Measurements on AuMg (Pm-3m) find a volume of 17.48 Å³/atom (diffraction). When CsCl-type AuMg is calculated with PBEsol, the cell volume per atom is 17.3 A^3/atom.
We ran r²SCAN+D4 on trigonal Ga2AlP2As (P3m1, trigonal) and found that its cell volume per atom is 20.9 A^3/atom.